{"formula": "InPtLa", "sg": "P-62m", "xc": "r2SCAN", "cell volume per atom [Å³ per atom]": 24}
{"formula": "SnMo7P16O56", "sg": "P-1", "xc": "r2SCAN+U", "cell volume per atom [Å³ per atom]": 13}
{"formula": "Ag2PtTm3", "sg": "P-3m1", "xc": "r2SCAN+rVV10", "cell volume per atom [Å³ per atom]": 21}
{"formula": "MgYGe", "sg": "P-62m", "xc": "LDA", "cell volume per atom [Å³ per atom]": 21}
{"formula": "V3NbO10", "sg": "P-4m2", "xc": "r2SCAN+rVV10", "cell volume per atom [Å³ per atom]": 13}
{"formula": "Ga11ZnCo4", "sg": "P2/m", "xc": "r2SCAN+rVV10", "cell volume per atom [Å³ per atom]": 15}
{"formula": "FeBa2Ge2O7", "sg": "P-42_1m", "xc": "r2SCAN", "cell volume per atom [Å³ per atom]": 17}
{"formula": "AlZnSbS", "sg": "R3m", "xc": "r2SCAN+rVV10", "cell volume per atom [Å³ per atom]": 24}
{"formula": "Ni2Ga2Si", "sg": "P-3m1", "xc": "r2SCAN", "cell volume per atom [Å³ per atom]": 13}
{"formula": "FeCo6", "sg": "R-3", "xc": "r2SCAN", "cell volume per atom [Å³ per atom]": 11}
{"formula": "Sc2AlTe", "sg": "Cmcm", "xc": "r2SCAN", "cell volume per atom [Å³ per atom]": 23}
{"formula": "CuBiTe2", "sg": "P3m1", "xc": "r2SCANh", "cell volume per atom [Å³ per atom]": 30}
{"formula": "GaInMgO4", "sg": "R3m", "xc": "r2SCAN", "cell volume per atom [Å³ per atom]": 12}
{"formula": "silver bismuth ditelluride", "sg": "R-3m", "xc": "r2SCAN+rVV10", "cell volume per atom [Å³ per atom]": 29, "expt.": "AgBiTe2 (P-3m1): volume 29.89 Å³/atom (diffraction)"}
{"formula": "Mn3Zn11", "sg": "Immm", "xc": "r2SCAN", "cell volume per atom [Å³ per atom]": 15}
{"formula": "Ca5Cr3O12", "sg": "Pnma", "xc": "r2SCAN", "cell volume per atom [Å³ per atom]": 14}